compound	symmetry	case	theory	remark	result	experimental value
Na7PbLi8S8	C2/m	close pair	HSE06	-	calculated largest energy gap near the Fermi level 1.921 eV; calculated HOMO-LUMO energy gap ΔE_HL 1.508 eV; energy of the pair relative to the two isolated defects -1.091 eV	-
BaCuO6I	P312	-	DD-r2SCANH	doubtful	calculated largest energy gap near the Fermi level 3.080 eV	-
Cu2CdGeSe2Te2	C2	-	HSE06	doubtful	calculated largest energy gap near the Fermi level 0.763 eV	-
CaHfN2	R-3m	-	OFR2	-	calculated largest energy gap near the Fermi level 0.604 eV; calculated HOMO-LUMO energy gap ΔE_HL 0.604 eV	-
SnGe4SiN8	I-4	V_Ge×, calculated in a cell of 28 atoms	HSE06	-	calculated largest energy gap near the Fermi level 1.466 eV; calculated HOMO-LUMO energy gap ΔE_HL 1.466 eV; net spin magnetic moment per cell 4 μB; maximum atom-resolved spin moment 0.660 μB	-
Zn2SnSi2O8	C2/m	V_Si×, calculated in a cell of 26 atoms	vdW-DF2	doubtful: the moment doesn't fit the electron count, so bands are partly filled on this k-mesh	calculated largest energy gap near the Fermi level 2.167 eV; calculated HOMO-LUMO energy gap ΔE_HL 0.000 eV	-
BeP2 (beryllium diphosphide)	C2/c	Te_P (site 1 of 5), 1/16 substitution	vdW-DF2	-	calculated largest energy gap near the Fermi level 0.965 eV; calculated HOMO-LUMO energy gap ΔE_HL 0.000 eV	-
YPS	Pnma	-	AK13	-	calculated largest energy gap near the Fermi level 0.811 eV; calculated HOMO-LUMO energy gap ΔE_HL 0.811 eV	-
gallium aluminum nitride Ga3Al4N7	R3m	P_N (site 7 of 7), dopant: P, 3.57%	r2SCAN+rVV10	-	calculated largest energy gap near the Fermi level 1.707 eV; calculated HOMO-LUMO energy gap ΔE_HL 1.707 eV	-
rock salt indium mononitride	Fm-3m	Co_In, 1/16 substitution	HSE06	-	calculated largest energy gap near the Fermi level 1.163 eV; calculated HOMO-LUMO energy gap ΔE_HL 1.163 eV	InN (phase not stated): band gap = 0.7 eV (298 K, low doping, approximate)
Zn8SSe7	P1	Se_i×, calculated in a cell of 32 atoms	LDA	-	calculated largest energy gap near the Fermi level 0.798 eV; calculated HOMO-LUMO energy gap ΔE_HL 0.798 eV	-
MgHgSeTe	Pmm2	P_Te, 1/8 substitution	LDA	-	calculated largest energy gap near the Fermi level 0.314 eV; calculated HOMO-LUMO energy gap ΔE_HL 0.000 eV	-
BiTeO4	Cc	-	HSE06	-	calculated largest energy gap near the Fermi level 3.827 eV; calculated HOMO-LUMO energy gap ΔE_HL 3.827 eV	-
Ba2VPO7	Cm	Vac_O× (site 3 of 5), calculated in a cell of 33 atoms	HSE06	-	calculated largest energy gap near the Fermi level 3.241 eV; calculated HOMO-LUMO energy gap ΔE_HL 3.241 eV	-
Ba2In2O5	C2/c	Zn substituting for In, 1 in 8	r2SCAN+rVV10	-	calculated largest energy gap near the Fermi level 0.858 eV; calculated HOMO-LUMO energy gap ΔE_HL 0.328 eV	Ba2In2O5 (Ima2): optical gap = 2.94 eV (at an unstated temperature, by diffuse reflectance spectroscopy, on a polycrystal)
double perovskite Sr2CaWO6	P2_1/c	Ba_Sr, 1/8 substitution	r2SCAN+SOC	-	calculated largest energy gap near the Fermi level 3.526 eV; calculated HOMO-LUMO energy gap ΔE_HL 3.526 eV	undoped Sr2CaWO6 (P21/c): optical gap = 3.6 eV (at room temperature, from the onset of optical absorption)